Cu2Ti3TeP6O24 (space group R3, No. 146), (0001) biaxial strain, ε = -3% / PBEsol (remark: doubtful: the cell isn't fully relaxed) / calculated band gap Eg 0.64 eV
AgPdVF6 (space group P31c, No. 159) / PBE+U / maximum local spin moment 1.870 μ_B
WMoSe6 (space group P4/mmm, No. 123) / PET-MAD-S 1.6 (machine-learned potential) (remark: without LO-TO splitting) / ω_max(Γ) 284 1/cm
Nb4Zr2C3 (space group C2/m, No. 12) / PET-OMAD-S (machine-learned potential) / V/N 14.7 Å³ per atom
BAs (space group P6_3/mmc, No. 194), uniaxially strained by +4.5% along [11-20] / rev-vdW-DF2 (remark: without LO-TO splitting) / ω_max(Γ) 787 1/cm; vs experimental value: unstrained BAs (zinc blende, F-43m): highest zone-centre phonon 697.7 cm⁻¹ (single crystal, Raman spectroscopy)
HfSi3C4 (space group P3m1), on the lattice of TiSi3C4 / PBE / C11 426.1 GPa / C12 130.7 GPa / C13 110.7 GPa / C33 522.3 GPa / C44 -392.1 GPa
WTi3Se2Te6 (space group P3m1, No. 156), same cell size and shape as WMo3Se2Te6 / rev-vdW-DF2 / mean nearest-neighbour distance 2.677 Å / average nearest-neighbor distance at the 6-coordinate Ti site 2.690 Å
Ta2WRu (space group P4/mmm, No. 123), uniaxially strained by +1.5% along [110] / LDA / DOS near EF (about ±0.2 eV) 0.452 states/eV per atom